Simulation summary

formula; space group; system; observed; theory; result
As1 Br5 F3 Sb1; P1̄; -; -; r²SCAN+D4; net moment 0.00 μB per atom
Ba1 Ir1 K3 O5; P1; -; -; DFT-r2SCAN; net moment 0.00 μB per atom
F6 H2 Li1 Mn1; P1; -; -; r²SCAN+rVV10; "largest atomic moment 3.16 μB; magnetisation 0.00 T; lead of parallel spins over the best other order -14 meV per magnetic atom"
Bi2 Hf2 S7; P3̄m1; -; -; DFT-HSE06; computed band gap 1.35 eV
K2TeSe; P3m1; -; -; DFT-HSE06; computed least direct gap 1.72 eV
Os6 Ta1 W1; P6₃/mmc; -; -; DFT-PBE; volume 14.9 Å³ per atom
Fe1 Ge3 O8; Pmmm; -; -; r²SCAN+U; "density 5.85 g/cm³; energy above competing phases 64 meV/atom; states at Fermi level 0.11 per eV per atom"
Co4 Fe11 Hf8 Zn1; C2/m; -; -; DFT-r2SCAN; "largest atomic moment 2.54 μB; lead of parallel spins over the best other order 93 meV per magnetic atom"
Bi2 I1 Lu1 O4; P4/mmm; -; volume = 17.89 Å³/atom (diffraction); r²SCAN+rVV10; volume 17.9 Å³ per atom
Br6 Cs1 Hg2 Li1; P1; -; -; r²SCAN+rVV10; "shear modulus 4.5 GPa; Young's modulus 12.2 GPa"
kesterite-type Cu₂ZnGeTe₄; -; -; -; r²SCAN+rVV10; volume 26.8 Å³ per atom
As1 Ga2 K1 Mn1; P4/nmm; -; -; DFT-r2SCAN; "largest atomic moment 4.10 μB; magnetisation 0.00 T; size of the spin polarisation at Fermi level 0.0 %; lead of parallel spins over the best other order -321 meV per magnetic atom"
Bi2 Pd1; Pa3̄; compare: structure; Bi2 Pd1 (I4/mmm): volume = 24.46 Å³/atom (diffraction); DFT (LDA); "volume in LDA 24.54 Å³ per atom; formation energy in LDA -0.225 eV per atom"
Ge1 I6 Pt1; R3̄; -; -; rev-vdW-DF2; energy of formation -0.13 eV per atom
B1 F4 Li1; P3₁21; -; -; TASK; computed band gap 12.93 eV
KSnF3; R3c; -; -; PBE0; "computed least direct gap 6.04 eV; density 3.29 g/cm³; energy above competing phases 30 meV/atom"
MgPdCu; Pnma; -; -; DFT-r2SCAN; net moment 0.00 μB per atom
Ni2O3; R-3c; -; Ni2O3 (phase not stated): density = 4.83 g/cm³; DFT-r2SCAN; "density 5.99 g/cm³; cohesive energy 4.45 eV/atom"
SrIBr; Pnma; -; -; vdW-DF3-opt2; "density 5.00 g/cm³; energy above competing phases -33 meV/atom"
TlSe-type TlInS2; I4/mcm; -; -; DFT-r2SCAN; "density 6.09 g/cm³; energy above competing phases 18 meV/atom; cohesive energy 3.28 eV/atom"
Pd1 Sn1 Te1; Pca2₁; -; -; r²SCAN+rVV10; net moment 0.00 μB per atom
H6 Mg1 Sc2; P3̄m1; -; -; DFT-r2SCAN; net moment 0.00 μB per atom
Cu1 Fe3 S5; Cc; -; -; DFT-r2SCAN; net moment 0.00 μB per atom
Cl2 K1 P1 Sr2; P3̄m1; -; -; DFT-r2SCAN; energy of formation -2.04 eV per atom
Cs2 F4 Sr1; I4/mmm; compare: mixture; -; LDA against the same mixture; energy in LDA above the mixture of its competing phases 39 meV per atom
ThRu4P12; Im-3; -; -; DFT-HSE06; volume 15.2 Å³ per atom
Br3 Cs1 Sn1; R3c; -; -; DFT-r2SCAN; "density 4.06 g/cm³; energy above competing phases -7 meV/atom; cohesive energy 2.95 eV/atom"
Li8Sr2Ga9; R3m; -; -; DFT-r2SCAN; net moment 0.00 μB per atom
Bi1 Ge1 Te3; P3̄1m; -; -; DFT-HSE06; computed least direct gap 0.83 eV
Ho2 Pd3 Sb2; Pn3̄m; -; -; DFT-r2SCAN; energy of formation -0.98 eV per atom
Gd2 H4 Y1; R3̄m; -; -; DFT-r2SCAN; energy of formation -0.62 eV per atom
pentahydrite (MgSO₄·5H₂O); -; -; -; DFT-r2SCAN; electronic permittivity by r2SCAN 2.25